DFT results

PBEsol run on monoclinic Ba2Nb2O7 [C2/m, no. 12] finished: hole mass (harmonic mean over directions) = 2.590 m_e, shear modulus (Hill average) = 15.46 GPa, Young's modulus (Hill average) = 42.31 GPa, Poisson's ratio (Hill average) = 0.368, longitudinal speed of sound in a polycrystal = 4.140 km/s
DD-r2SCANH run on triclinic Pb3SnSSe3 [P1, no. 1], neutral missing lead atom (VPb) (site 3 of 3), 32-atom simulation cell finished: calculated widest gap near the Fermi level = 0.580 eV, calculated gap between filled and empty levels = 0.580 eV
HSE06 run on B20 RuGe finished: calculated widest gap near the Fermi level = 0.633 eV, calculated gap between filled and empty levels = 0.633 eV; vs expt.: band gap 0.15 eV (B20 cubic, ceramic, electrical resistivity)
SCAN+rVV10 run on FeB2, (10-10) film, about 10 Å thick, with Ru for the outermost Fe finished: density of states within about 0.2 eV of the Fermi level = 0.322 states/eV per atom
PBEsol run on trigonal Ca2Cu3 [P-3m1, no. 164] finished: density of states within about 0.2 eV of the Fermi level = 0.530 states/eV per atom
PBEsol run on Al3GaSb4O16 [C2] finished: formation energy = -2.1 eV per atom
HSE03 run on tetragonal Zr5Te4 [I4/m, no. 87], vanadium substituting for zirconium (12-fold site), 1/15 substitution finished: density of states within about 0.4 eV of the Fermi level = 0.515 states/eV per atom
r2SCAN+rVV10 run on tetragonal Hf3TaMn4 [P4/mmm, no. 123], niobium substituting for tantalum (NbTa), 1/4 substitution finished: substitution energy = 0.2 eV